Ta13W3 in #38 by r2SCAN+rVV10 → net magnetic moment μ 0.00 μ_B/atom
sulvanite Cu3NbSe4 by HSEsol → calculated minimum direct energy gap 2.77 eV, calculated band gap in the presence of spin-orbit coupling 2.17 eV, calculated density 5.55 g/cc, energy relative to the most stable decomposition products -103 meV/atom; vs experiment: smallest direct gap 2.45 eV (powder, optical absorption), band gap 2.13 eV (optical)
Bi3SiS6 in #36 by r2SCAN+rVV10 → heat of formation -0.43 eV per atom
Hf2ZrO in #9 by r2SCAN → cell volume per atom 17.4 Å^3/atom
cinnabar-type HgSe in #154 by DD-RSH-CAM with spin-orbit coupling → calculated DD-RSH-CAM direct–fundamental gap difference Eg,dir − Eg 0.03 eV
BiRuO4 in #15 by r2SCAN → maximum local magnetic moment 1.35 Bohr magnetons, saturation magnetization 0.00 T, energy gain of the FM state over the most stable alternative spin configuration -176 meV per magnetic atom
Na3HgBi in #11 by r2SCAN+rVV10, with independent particles → film k at 193 nm 1.47, film refractive index at 193 nm 0.65, film thickness required to reach an optical density of 3 at 193 nm 79 nm
Ca2GeO4 in #36 by r2SCAN0 (remark: without LO-TO splitting) → highest-frequency Γ mode without LO–TO splitting 766 cm⁻¹